First-principles data

Formula; Space group; System; Theory; Remark; Result; experiment
W2S3Se; P3m1; -; r2SCAN+D3(BJ); -; ΔHf -0.90 eV atom⁻¹; -
monoclinic YLuTa2O8; C2; -; r2SCAN; -; "lattice constant a 6.965 Å; cell parameter along the b axis 10.91 Å; cell parameter along the c axis 5.052 Å; ρ_calc 8.617 g/cm^3; avg. NN distance rNN 1.962 Å; angle β between the conventional lattice vectors a and c 130.8 °"; -
Ti2NbVSi8; C222; +6.75% shear strain between [010] and [100]; r2SCAN; -; average DOS within approximately ±0.4 eV of the Fermi level 0.295 states/eV per atom; -
zinc-blende AlN; -; -; WC; doubtful: it includes the strain energy of another functional's geometry; ΔHf -1.51 eV atom⁻¹; AlN (hexagonal, P63mc): formation enthalpy -318 kJ/mol (298 K)
hexagonal GaBNP; P-6m2; -; PBE+D3(BJ); -; average electron effective mass 0.23 m_0; -
α-quartz GeO2; P3221; at 1.5 GPa; PBEsol; -; volume 13.1 Å³/atom; GeO2 (P3221) at ambient pressure: volume 13.53 Å³/atom (diffraction)
monoclinic ScInAlN3; Cm; under biaxial strain of -3.6% in the (001) plane, other dimensions fixed; PBEsol; -; "avg. NN distance rNN 2.065 Å; shortest N–neighbor distance in the first coordination shell 1.984 Å; maximum distance from N to its first-shell neighbors 2.319 Å"; -
tetragonal ZrSi4C5; I-4; -; PBE; -; computed direct band gap 2.000 eV; -
Sn2SSe3; Pm; +0.8% uniaxial strain along [001]; PBE+D3(BJ); -; "lattice constant a 5.931 Å; cell parameter along the b axis 3.788 Å; cell parameter along the c axis 6.614 Å; ρ_calc 5.659 g/cm^3; avg. NN distance rNN 2.668 Å; shortest S–neighbor distance in the first coordination shell 2.617 Å"; -
orthorhombic BaSnHf2O6; Pmm2; ε_biax = +1.6% in the (001) plane; PBEsol; -; computed energy gap 3.00 eV; -
monoclinic ordered MoSi0.5Ge1.5; Pm; -; r2SCAN; -; average DOS within approximately ±0.4 eV of the Fermi level 0.114 states/eV per atom; -
monoclinic Ga6PAs5; Cm; -; PBEsol; -; hole effective mass (harmonic mean over directions) 0.093 m_0; -